Task: estimate the rev-vdW-DF2 result for Zn4Cu4Hf (I4/mmm).
Answer: density of states within about 0.2 eV of the Fermi energy 0.307 states/eV per atom

Task: estimate the HSE12s result for GaRhIrCa2 (C2).
Answer: average volume per atom 20 Å^3/atom

Task: estimate the DFT-r2SCAN result for B2 Mo0.5W0.5.
Answer: compression modulus 296 GPa

Q: What does DFT-r2SCAN give for Lu2Si2O7 (C2/m)?
A: The calculated width of the largest electronic gap close to E_F is 5.312 eV and the calculated electronic gap between occupied and empty levels is 5.312 eV.
When it is measured, the optical gap is 7.15 eV (10 K, exciton peak in synchrotron VUV luminescence excitation).

Task: estimate the vdW-DF2 result for a sulfur atom occupying a phosphorus lattice site (S_{P}) (site 1 of 3) in ordered InP0.375As0.25Sb0.375 (Cm) (1-in-9 replacement).
Answer: calculated electronic gap between occupied and empty levels 0.000 eV

Q: What does DFT-r2SCAN give for Na2HgSnSe4 (I-4)?
A: The average volume per atom is 31 Å^3/atom.

Task: estimate the N12-SX result for a 2D form of Sn3Se3S.
Answer: electron affinity χ 4.3 eV

Q: What does DFT-PBEsol give for CuCoHf2Ge2 (P3m1)?
A: The stiffness matrix element C33 is 235.9 GPa, the stiffness matrix element C44 is 104.7 GPa, the polycrystalline Poisson's ratio ν (Hill average) is 0.261, the v_L (polycrystal) is 4.992 km/s, the polycrystalline transverse sound velocity is 2.840 km/s and the Debye temperature Θ_D from the average sound velocity is 378.3 K.

Task: estimate the DFT-HSE06 result for the (110) surface plane of GaNiPt (C2/m) (10.2 Å thick film).
Answer: density of states within about 0.2 eV of the Fermi energy 0.353 states/eV per atom

Q: What does DFT-HSE06 give for the (010) surface plane of PdTl2ClBr3 (Amm2) (15.2 Å thick film)?
A: The γ_surf is 0.1 J/m^2.

Task: estimate the DFT-r2SCAN result for the (100) surface plane of ZnSr2Sb2 (Cmc21) (6.9 Å thick film).
Answer: E_vac − E_VBM 3.9 eV

Task: estimate the DFT-PBEsol result for the (110) surface plane of ordered Hf0.75Zr0.25C (P4/mmm) (9.2 Å thick film).
Answer: γ_surf 2.0 J/m^2

Task: estimate the DFT (LDA) result for the (010) surface of IrPTe (Pmn21) (19.6 Å film).
Answer: vacuum work function 4.8 eV

Task: estimate the DFT-PBEsol result for Ni substituting for Cu in Hf4CuZn (P4/mmm) (1 in 4).
Answer: density of states within about 0.4 eV of the Fermi energy 0.685 states/eV per atom

Q: What does MACE-MPA-0 (machine-learned potential) give for a phosphorus atom occupying an arsenic lattice site (P_{As}) (4-fold site) in Rh4MgCa2As3 (P-4m2) (1-in-12 replacement)?
A: The substitutional energy is -0.3 eV.

Task: estimate the DFT-HSE06 result for V2BaO6 (C222) (remark: doubtful: it includes the strain energy of another functional's geometry).
Answer: ΔE_f -2.8 eV/atom
As measured, it has a formation enthalpy of -2280 kJ/mol (298 K, thermochemical tables).